DFT results

* CdHg2ZnTe4 (space group I-4, #82): vdW-DF-C09 volume 32.3 Å³ per atom
* MgZnSi2P4O16 (space group C2/m, #12): r²SCAN hole mass (harmonic mean over directions) 1.658 m_e
* USSe (space group Pnma, #62), +1.5% axial strain along [100] at fixed cross-section: HSE largest spin moment on one atom 1.919 μB
* C18H14N2S4 (space group P21/c, #14): r2SCAN+D3(BJ) lattice constant a 8.430 Å, lattice constant b 12.85 Å, lattice constant c 7.912 Å, density 1.538 g/cm³, mean distance to the nearest neighbour 1.250 Å, β of the conventional cell 103.1 ° [experimental value: a = 8.506, b = 13.054, c = 7.966 Å (295 K, X-ray diffraction, on the paper's own axes)]